HSEsol run on MgCuAs (Pnma) finished: volume = 16.0 Å^3/atom; vs experiment: MgCuAs (P4/nmm): volume = 16.31 Å³/atom (diffraction)
r²SCAN run on Li2ZrF6 (C2/c) finished: volume = 10.2 Å^3/atom; vs experiment: Li2ZrF6 (P-31m): volume = 11.12 Å³/atom (diffraction)
r²SCAN run on Na5InS4 (I222) finished: volume = 24.9 Å^3/atom
rev-vdW-DF2 run on WNCl3 (P42nm) finished: volume = 22.6 Å^3/atom
PBE run on Cs4Cu3F8 (Immm) finished: volume = 24.1 Å^3/atom
r²SCAN+rVV10 run on KLa2Ru2Cl2 (Amm2) finished: volume = 27.0 Å^3/atom
HSEsol run on CuPS (Pnma) finished: volume = 17.0 Å^3/atom
PBE run on HoZn2 (Imma) finished: volume = 19.8 Å^3/atom; vs experiment: volume = 19.97 Å³/atom (diffraction)
HSE06 run on LaBiF6 (Pm) finished: volume = 14.2 Å^3/atom
r²SCAN+rVV10 run on GdTaO4 (P2/c) finished: volume = 12.5 Å^3/atom; vs experiment: volume = 12.61 Å³/atom (diffraction)
r²SCAN+U+rVV10 run on FeMoBr2Cl4 (C2/c) finished: volume = 25.4 Å^3/atom
r²SCAN run on Nb4BeB3 (Pmm2) finished: volume = 11.8 Å^3/atom
r²SCAN+U run on Co2Si5O12 (I222) finished: volume = 14.1 Å^3/atom
r²SCAN+U run on LiCo3O6 (C2/m) finished: volume = 9.9 Å^3/atom
r²SCAN run on NaLi2N (P63/mmc) finished: volume = 11.6 Å^3/atom; vs experiment: NaLi2N (Cmmm): volume = 13.53 Å³/atom (diffraction)
r²SCAN+rVV10 run on CsBaCl3 (Cmcm) finished: volume = 36.6 Å^3/atom
r²SCAN run on EuMg(SO4)2 (P-3) finished: volume = 12.6 Å^3/atom
r²SCAN+rVV10 run on K3AsS3 (P213) finished: volume = 28.7 Å^3/atom
r²SCAN+D4 run on LiBi3O6 (R3) finished: volume = 14.0 Å^3/atom
r²SCAN run on Y2OS2 (P21/c) finished: volume = 19.3 Å^3/atom; vs experiment: volume = 19.20 Å³/atom (293 K, diffraction)
PBE run on LuAuGe (P63mc) finished: volume = 20.4 Å^3/atom; vs experiment: volume = 19.68 Å³/atom (diffraction)
r²SCAN run on NbGa2 (Cmcm) finished: volume = 16.2 Å^3/atom
r²SCAN run on HfIr2Sn2Sb (R3m) finished: volume = 21.3 Å^3/atom
r²SCAN+rVV10 run on cotunnite-type SnCl2 finished: volume = 26.2 Å^3/atom; vs experiment: volume = 26.49 Å³/atom (diffraction)